First-principles data

Formula & Symmetry & System & Method & Remark & Result & expt. \\
\hline
Rb2Nb7O18 & P-3m1 & - & DFT-r2SCAN & - & magnetization M 0.00 Bohr magnetons per atom & - \\
Cs2 F3 H3 Na1 Y1 & #123 & - & DFT-r2SCAN & - & ΔH$_f$ -1.99 eV/atom & - \\
cubic KBaHfNbO$_6$ & F$\bar{4}$3m & - & DFT-r2SCAN & - & incompressibility 181 GPa & - \\
monoclinic Sr$_2$MgTeO$_6$ & C2/m & - & DFT-r2SCAN & - & ΔH$_f$ -2.55 eV/atom & - \\
cubic NiCoRh$_4$O$_8$ & F$\bar{4}$3m & - & DFT-r2SCAN & the magnetic order is undecided & maximum atomic magnetic moment μ$_{max}$ 2.38 μB; μ$_{0M}$ 0.08 T; ferromagnetic stabilization energy relative to the lowest competing magnetic order -7 meV per magnetic atom & - \\
monoclinic Mg$_2$As$_2$O$_7$ & P2$_1$/c & - & DFT-r2SCAN & - & ΔH$_f$ -2.05 eV/atom & - \\
triclinic Mg$_7$Be$_{16}$N$_{15}$ & P$\bar{1}$ & - & SCAN & - & mean atomic volume 7.5 Å³/atom & - \\
trigonal AlSn$_3$SbI$_8$Cl$_4$ & P$\bar{3}$ & - & DFT-r2SCAN & - & calculated energy band gap 2.20 eV & - \\
triclinic Al$_{17}$O$_{21}$N$_3$ & P1 & - & DFT-r2SCAN & - & volumetric mass density 3.70 g/cm3; energy relative to the most stable decomposition products 52 meV per atom; atomization energy per atom 6.31 eV/atom & - \\
KZr5Se6 & P-6m2 & - & DFT-r2SCAN & - & incompressibility 91 GPa & - \\
Zr2O3S & P21 & N on O's site & r²SCAN, against HSE06's band edges & - & position of the defect's donor level below E$_{CBM}$ 2.54 eV; acceptor ionization energy ΔE$_A$ from the valence band edge 1.57 eV; depth of the deepest nitrogen defect level 1.57 eV & - \\
ScSbO3 & Pnma & - & DFT-r2SCAN & - & calculated min. direct gap 2.72 eV & - \\
monoclinic K$_3$Mn$_2$HfO$_6$ & C2 & - & r²SCAN+U & - & elastic shear modulus 54 GPa; elastic modulus (E) 137 GPa & - \\
monoclinic ScTi$_8$O$_6$ & P2/m & (11$\bar{3}$)-oriented surface & DFT-r2SCAN & - & surface energy 1.54 J m-2 & - \\
monoclinic La$_2$TiVO$_6$ & P2$_1$/c & - & DFT-r2SCAN & - & incompressibility 172 GPa & - \\
trigonal CdSb$_2$O$_6$ & P$\bar{3}$1m & - & DFT-HSE06 & - & calculated min. direct gap 3.85 eV; calculated band gap with SOC 3.53 eV & band gap 3.48 eV (powder, diffuse reflectance) \\